PBEsol on HSE06 bands with spin–orbit coupling gives tetragonal MgCaSe2 [P4/mmm] (ε_biax = -1.5% in the (100) plane) (remark: doubtful) an isotropically averaged electron mobility μ_e at 300 K of 92.68 cm²/(V s), an electron mobility at 300 K averaged over directions in the strained plane of 96.86 cm²/(V s) and a mobility of electrons along the normal to the strained plane at T = 300 K of 84.33 cm²/(V s).
PBEsol on HSE06 bands with spin–orbit coupling predicts that chalcopyrite ZnGeP2 [I-42d] has an isotropically averaged electron mobility μ_e at 300 K of 382.8 cm²/(V s), a basal-plane electron mobility at 300 K of 330.0 cm²/(V s), an electron mobility μ_e in the c direction at 300 K of 488.5 cm²/(V s), a hole mobility μ_h at 300 K (averaged over directions) of 450.9 cm²/(V s), a μ_h in the basal plane at 300 K of 420.1 cm²/(V s) and a hole drift mobility μ_p (∥ c, T = 300 K) of 512.6 cm²/(V s). In the lab, it shows a hole mobility of 20 cm²/(V s) (1e+11 carriers per cm³, 298 K).
PBEsol on HSE06 bands with spin–orbit coupling gives MgZnSSe [Pmm2] (remark: doubtful) an isotropically averaged electron mobility μ_e at 300 K of 339.3 cm²/(V s), an electron mobility at 300 K averaged over directions in the strained plane of 337.9 cm²/(V s), a mobility of electrons along the normal to the strained plane at T = 300 K of 342.0 cm²/(V s), a hole mobility μ_h at 300 K (averaged over directions) of 32.06 cm²/(V s), an average hole mobility in the strained plane at 300 K of 36.98 cm²/(V s) and a hole mobility perpendicular to the strained plane at 300 K of 22.22 cm²/(V s).
PBEsol on HSE06 bands with spin–orbit coupling predicts that GaAlN2 [P3m1] (-2.4% biaxial strain in the (10-10) plane) has an isotropically averaged electron mobility μ_e at 300 K of 966.2 cm²/(V s), an electron mobility at 300 K averaged over directions in the strained plane of 873.9 cm²/(V s), a mobility of electrons along the normal to the strained plane at T = 300 K of 1151 cm²/(V s), a hole mobility μ_h at 300 K (averaged over directions) of 72.18 cm²/(V s), an average hole mobility in the strained plane at 300 K of 89.02 cm²/(V s) and a hole mobility perpendicular to the strained plane at 300 K of 38.49 cm²/(V s). As measured, Al0.5Ga0.5N (alloy, P63mc) has an electron mobility of 33.6 cm²/(V s) (film, doped, 1.4e+18 carriers per cm³, 295 K, Hall mobility, van der Pauw Hall effect). As measured, Al0.5Ga0.5N (alloy, wurtzite, P63mc) has a hole mobility of 2.7 cm²/(V s) (film, 2.2e+17 carriers per cm³, p-type, Mg-doped, on AlN/sapphire template).
PBEsol on HSE06 bands with spin–orbit coupling gives RuGa2 [Fddd] (at 3 GPa) an isotropically averaged electron mobility μ_e at 300 K of 14.64 cm²/(V s) and a hole mobility μ_h at 300 K (averaged over directions) of 712.1 cm²/(V s). As measured, RuGa2 (Fddd) has a hole mobility of 129 cm²/(V s) (polycrystal, 95% dense, 1.1e+18 carriers per cm³, 300 K, Hall mobility, Hall effect).
PBEsol on HSE06 bands with spin–orbit coupling gives trigonal GeS [P3m1] (ε_biax = +1% in the (0001) plane) an isotropically averaged electron mobility μ_e at 300 K of 88.44 cm²/(V s) and an electron mobility at 300 K averaged over directions in the strained plane of 99.28 cm²/(V s).
PBEsol on HSE06 bands with spin–orbit coupling predicts that hexagonal BeRbSb [P-6m2] has an isotropically averaged electron mobility μ_e at 300 K of 83.33 cm²/(V s), a basal-plane electron mobility at 300 K of 100.0 cm²/(V s), an electron mobility μ_e in the c direction at 300 K of 49.96 cm²/(V s), a hole mobility μ_h at 300 K (averaged over directions) of 97.57 cm²/(V s), a μ_h in the basal plane at 300 K of 142.9 cm²/(V s) and a hole drift mobility μ_p (∥ c, T = 300 K) of 6.864 cm²/(V s).
PBEsol on HSE06 bands with spin–orbit coupling gives rock-salt MgO (+2.25% strain applied along the [111] axis) an isotropically averaged electron mobility μ_e at 300 K of 291.3 cm²/(V s), an electron mobility along the stress direction at 300 K of 297.1 cm²/(V s) and a μ_n (⊥ stress, avg., 300 K) of 288.4 cm²/(V s). Experimentally, unstrained MgO (rocksalt, Fm-3m) has an electron mobility of 10 cm²/(V s) (300 K, Hall mobility).
PBEsol on HSE06 bands with spin–orbit coupling gives rhombohedral GaScN2 [R-3m] (under 2.5 GPa) an isotropically averaged electron mobility μ_e at 300 K of 275.3 cm²/(V s), a basal-plane electron mobility at 300 K of 267.8 cm²/(V s), an electron mobility μ_e in the c direction at 300 K of 290.3 cm²/(V s), a hole mobility μ_h at 300 K (averaged over directions) of 114.2 cm²/(V s), a μ_h in the basal plane at 300 K of 48.84 cm²/(V s) and a hole drift mobility μ_p (∥ c, T = 300 K) of 244.9 cm²/(V s).
PBEsol on HSE06 bands with spin–orbit coupling predicts that trigonal AlInN2 [P3m1] has an isotropically averaged electron mobility μ_e at 300 K of 970.8 cm²/(V s), a basal-plane electron mobility at 300 K of 946.3 cm²/(V s), an electron mobility μ_e in the c direction at 300 K of 1020 cm²/(V s), an electron mobility at 300 K averaged over directions in the strained plane of 983.0 cm²/(V s), a mobility of electrons along the normal to the strained plane at T = 300 K of 946.3 cm²/(V s) and a hole mobility μ_h at 300 K (averaged over directions) of 37.08 cm²/(V s).
PBEsol on HSE06 bands with spin–orbit coupling predicts that SiGe [P-6m2] (at 3 GPa) (remark: doubtful) has an isotropically averaged electron mobility μ_e at 300 K of 231.2 cm²/(V s), a basal-plane electron mobility at 300 K of 280.7 cm²/(V s), an electron mobility μ_e in the c direction at 300 K of 132.3 cm²/(V s), a hole mobility μ_h at 300 K (averaged over directions) of 5634 cm²/(V s) and a μ_h in the basal plane at 300 K of 7218 cm²/(V s).
PBEsol on HSE06 bands with spin–orbit coupling gives zinc-blende BeS (ε_biax = +3% in the (001) plane) an isotropically averaged electron mobility μ_e at 300 K of 448.9 cm²/(V s), an electron mobility at 300 K averaged over directions in the strained plane of 551.1 cm²/(V s), a mobility of electrons along the normal to the strained plane at T = 300 K of 244.4 cm²/(V s), a hole mobility μ_h at 300 K (averaged over directions) of 221.0 cm²/(V s), an average hole mobility in the strained plane at 300 K of 206.3 cm²/(V s) and a hole mobility perpendicular to the strained plane at 300 K of 250.3 cm²/(V s).
PBEsol on HSE06 bands with spin–orbit coupling gives orthorhombic AlInSc2N4 [Cmmm] an isotropically averaged electron mobility μ_e at 300 K of 306.3 cm²/(V s), an electron mobility at 300 K averaged over directions in the strained plane of 234.7 cm²/(V s) and a mobility of electrons along the normal to the strained plane at T = 300 K of 449.4 cm²/(V s).
PBEsol on HSE06 bands with spin–orbit coupling gives rhombohedral InYSe3 [R3m] an isotropically averaged electron mobility μ_e at 300 K of 240.6 cm²/(V s), a basal-plane electron mobility at 300 K of 243.9 cm²/(V s), an electron mobility μ_e in the c direction at 300 K of 233.9 cm²/(V s), a hole mobility μ_h at 300 K (averaged over directions) of 24.21 cm²/(V s), a μ_h in the basal plane at 300 K of 31.75 cm²/(V s) and a hole drift mobility μ_p (∥ c, T = 300 K) of 9.130 cm²/(V s).
PBEsol on HSE06 bands with spin–orbit coupling gives rhombohedral CdMgSeTe [R3m] (under 4 GPa) (remark: doubtful) an isotropically averaged electron mobility μ_e at 300 K of 468.8 cm²/(V s), a basal-plane electron mobility at 300 K of 456.2 cm²/(V s), an electron mobility μ_e in the c direction at 300 K of 493.9 cm²/(V s), a hole mobility μ_h at 300 K (averaged over directions) of 107.9 cm²/(V s), a μ_h in the basal plane at 300 K of 153.9 cm²/(V s) and a hole drift mobility μ_p (∥ c, T = 300 K) of 15.98 cm²/(V s).
PBEsol on HSE06 bands with spin–orbit coupling gives rhombohedral Ge2SeTe [R3m] (ε_biax = +2% in the (0001) plane) an isotropically averaged electron mobility μ_e at 300 K of 206.0 cm²/(V s), an electron mobility at 300 K averaged over directions in the strained plane of 182.8 cm²/(V s), a mobility of electrons along the normal to the strained plane at T = 300 K of 252.3 cm²/(V s), a hole mobility μ_h at 300 K (averaged over directions) of 131.5 cm²/(V s), an average hole mobility in the strained plane at 300 K of 160.4 cm²/(V s) and a hole mobility perpendicular to the strained plane at 300 K of 73.83 cm²/(V s).